{"compound": "Zn₂CoTa₂O₈", "space_group": "C2/c, #15", "method": "DFT-HSE06", "calculated min. direct gap [eV]": 4.59}
{"compound": "LiLa3Ti2O9", "space_group": "P21/c", "method": "r²SCANh", "calculated min. direct gap [eV]": 4.11, "calculated Eg^SOC [eV]": 4.11, "density [g/cc]": 6.05, "E_hull (compound itself excluded from the hull) [meV/atom]": -4}
{"compound": "Rb3BP2", "space_group": "C2/c", "method": "DFT-HSE06", "calculated min. direct gap [eV]": 2.57}
{"compound": "NiGeF₆", "space_group": "R-3, #148", "method": "DFT-HSE06", "calculated min. direct gap [eV]": 6.38, "calculated Eg^SOC [eV]": 6.36}
{"compound": "orthorhombic thulium orthochromite", "observed": "optical gap = 3.29 eV (from a Tauc plot for a direct gap, at an unstated temperature, by diffuse reflectance, on a powder)", "method": "DFT-HSE06", "remark": "4f levels left out", "calculated min. direct gap [eV]": 4.52}
{"compound": "K₂NaCuF₆", "space_group": "Fm-3m, #225", "method": "r²SCAN+U", "calculated min. direct gap [eV]": 2.58}
{"compound": "CsBiMnCl6", "space_group": "P312", "method": "DFT-HSE06", "calculated min. direct gap [eV]": 4.76, "calculated Eg^SOC [eV]": 3.64}
{"compound": "Ga₄SnSb₂Se", "space_group": "I-4, #82", "method": "DFT-HSE06", "calculated min. direct gap [eV]": 0.50}
{"compound": "SbAsSe₃", "space_group": "Pnma, #62", "method": "HSE06+D3", "calculated min. direct gap [eV]": 1.51, "density [g/cc]": 5.82, "E_hull (compound itself excluded from the hull) [meV/atom]": 21}
{"compound": "Sc₂O₂Se", "space_group": "P-3m1, #164", "method": "DFT-HSE06", "calculated min. direct gap [eV]": 2.92, "calculated Eg^SOC [eV]": 1.95}
{"compound": "Sr₂InTaO₆", "space_group": "I4/m, #87", "observed": "Sr2InTaO6 (P21/c): band gap = 3.84 eV (powder, diffuse reflectance)", "method": "DFT-HSE06", "calculated min. direct gap [eV]": 5.92}
{"compound": "Cr₂SiO₄ (chromium(II) orthosilicate)", "space_group": "Fddd, #70", "method": "DFT-HSE06", "calculated min. direct gap [eV]": 3.98, "density [g/cc]": 4.17, "E_hull (compound itself excluded from the hull) [meV/atom]": 49}
{"compound": "NdNiCl", "space_group": "P-3m1, #164", "method": "DFT-HSE06", "remark": "4f levels left out", "calculated min. direct gap [eV]": 0.56}
{"compound": "In4As3P", "space_group": "P-43m", "method": "DFT-HSE06", "calculated min. direct gap [eV]": 0.65}
{"compound": "BaGa₂O₄ (barium gallate)", "space_group": "P6₃, #173", "method": "DFT-HSE06", "calculated min. direct gap [eV]": 4.88}
{"compound": "NaS₂ (sodium tetrasulfide)", "space_group": "I-42d, #122", "method": "DFT-HSE06", "calculated min. direct gap [eV]": 3.17}